First-principles data

LiYNCl in R3m, rhombohedral
functional: PBE+D3(BJ)
density: 3.798 g cm⁻³
mean distance to the closest neighbouring atom: 2.378 angstrom
unit cell dimension a: 3.518 angstrom
c: 17.78 angstrom
average Y-site bond length (3 nearest neighbors): 2.236 angstrom

WReO6 in I4/mmm
functional: DFT-PBEsol
density: 7.125 g cm⁻³
mean distance to the closest neighbouring atom: 1.884 angstrom

2H-CuAlO2 in P63/mmc
functional: DFT (LDA)
density: 5.290 g cm⁻³
mean distance to the closest neighbouring atom: 1.847 angstrom
unit cell dimension a: 2.819 angstrom
c: 11.18 angstrom
average Al-site bond length (6 nearest neighbors): 1.890 angstrom
observed: a = 2.858, c = 11.293 Å (diffraction); CuAlO2 (rhombohedral, R-3m): density 5.104 g/cm³ (X-ray)

In2Al5P2Sb5 in Cm, monoclinic
functional: DFT-PBEsol
density: 4.430 g cm⁻³
mean distance to the closest neighbouring atom: 2.548 angstrom
unit cell dimension a: 18.54 angstrom
lattice parameter b: 4.276 angstrom
c: 10.53 angstrom
cell angle beta (conventional cell): 111.6 °

InGa4Sb5 in Imm2, orthorhombic
functional: DFT-PBE
density: 5.325 g cm⁻³
mean distance to the closest neighbouring atom: 2.707 angstrom
unit cell dimension a: 4.457 angstrom
lattice parameter b: 22.28 angstrom
c: 6.295 angstrom
average Sb-site bond length (4 nearest neighbors): 2.730 angstrom

FeB-type HfSi in Pnma
functional: DFT-r2SCAN
density: 10.16 g cm⁻³
mean distance to the closest neighbouring atom: 2.575 angstrom
unit cell dimension a: 6.859 angstrom
lattice parameter b: 3.773 angstrom
c: 5.220 angstrom
average Hf-site bond length (7 nearest neighbors): 2.745 angstrom
observed: density 10.27 g/cm³ (FeB type), a = 6.889, b = 3.772, c = 5.223 Å (diffraction, on the paper's own axes)

TiRuNi2Si8 in Cmmm, orthorhombic
functional: DFT-PBEsol
density: 4.833 g cm⁻³
mean distance to the closest neighbouring atom: 2.358 angstrom
unit cell dimension a: 7.021 angstrom
lattice parameter b: 13.10 angstrom
c: 3.670 angstrom
average Ru-site bond length (8 nearest neighbors): 2.510 angstrom

Cd2SSe in R-3m
functional: DFT-PBE
density: 6.261 g cm⁻³
mean distance to the closest neighbouring atom: 2.796 angstrom
unit cell dimension a: 3.975 angstrom
c: 19.53 angstrom
average Cd-site bond length (6 nearest neighbors): 2.814 angstrom

NbSi2 in Fm-3m, cubic
functional: DFT-PBEsol
density: 4.620 g cm⁻³
mean distance to the closest neighbouring atom: 2.591 angstrom
unit cell dimension a: 5.985 angstrom
minimum nearest-neighbour distance for Nb: 2.591 angstrom
observed: NbSi2 (P6222): density 5.659 g/cm³ (X-ray)

HfZrSi2Se8 in I-4m2
functional: DFT-PBEsol
density: 5.468 g cm⁻³
mean distance to the closest neighbouring atom: 2.351 angstrom
unit cell dimension a: 8.623 angstrom
c: 7.823 angstrom
d_avg (Se site to first-shell neighbours): 2.272 angstrom

B2 CoHf
functional: DFT-PBEsol
remark: not the ground state
density: 13.18 g cm⁻³
mean distance to the closest neighbouring atom: 2.688 angstrom
unit cell dimension a: 3.104 angstrom
average Hf-site bond length (8 nearest neighbors): 2.688 angstrom
observed: a = 3.164 Å (CsCl type)

CaGeCO in P3m1
functional: DFT-r2SCAN
density: 3.420 g cm⁻³
mean distance to the closest neighbouring atom: 2.044 angstrom
unit cell dimension a: 3.695 angstrom
c: 5.779 angstrom
average Ca-site bond length (4 nearest neighbors): 2.342 angstrom